VSbO5 in P21/m was studied in HSE, where its theoretical minimum direct band gap equals 4.15 eV.
Within r²SCAN, NiAs-type ZrTe is found to have a crystallographic density D_x of 7.53 g cm⁻³, an energy above the lowest-energy combination of other phases of 82 meV atom⁻¹, a cohesive energy of 4.94 eV atom⁻¹ and a total density of states (TDOS) at E_F of 0.38 per eV per atom.
Within r²SCAN, Li2B2Se5 in Cmcm is found to have an enthalpy of formation of -0.60 eV atom⁻¹.
RbGaSn2O6 in C2/m was studied in DD-r2SCANH with spin-orbit coupling, where its E_g^dir − E_g (DD-r2SCANH) equals 0.07 eV.
Li2PdH in R-3m was studied in r²SCAN, where its crystallographic density D_x equals 4.65 g cm⁻³, its energy above the lowest-energy combination of other phases equals 25 meV atom⁻¹, its cohesive energy equals 2.81 eV atom⁻¹ and its total density of states (TDOS) at E_F equals 0.14 per eV per atom.
BaIrSn3 in I4mm was studied in r²SCAN, where its width of the energy window where the principal components of Re ε differ in sign equals 0.00 eV, its CIELAB chroma equals 2, its lightness in CIE L*a*b* colour space equals 75, its a* (CIE 1976 L*a*b*) equals 2, its b* equals 1 and its smallest eigenvalue of the plasma frequency tensor equals 3.23 eV.
Experimentally, ZrSiTe (P4/nmm) has a volume of 21.66 Å³/atom (295 K, diffraction). ZrSiTe in P4/nmm was studied in r²SCAN, where its volume equals 23.1 Å3/atom.
Within r2SCAN+rVV10, BaMg2CoH8 in R-3m is found to have a magnetization M of 0.00 μ_B/atom.
CsZn4As3 in P4/mmm was studied in r²SCAN, where its enthalpy of formation equals -0.40 eV atom⁻¹.
Within r2SCAN+rVV10, Hf2TiS6 in P-31m is found to have a lowest zone-center optical phonon frequency of 57 cm-1, a maximum phonon frequency ω_max at Γ (with NAC) of 353 cm-1 and a mean infrared-active phonon frequency of 142 cm-1.
Within r2SCAN+rVV10, K4Na4Ni3Ga4 in P-3m1 is found to have a width of the energy window where the principal components of Re ε differ in sign of 0.00 eV, a CIELAB chroma of 16, a lightness in CIE L*a*b* colour space of 83, an a* (CIE 1976 L*a*b*) of 0.00, a b* of 16 and a smallest eigenvalue of the plasma frequency tensor of 1.28 eV.
Within r²SCAN, Cs2NaPO4 in P21/m is found to have a magnetization M of 0.00 μ_B/atom.